K6Ti2OS6 (P21/c): theory against experiment

Volume
- measured: 28.64 Å³/atom (diffraction)
- calculated, r2SCAN+rVV10: 28.16 Å³/atom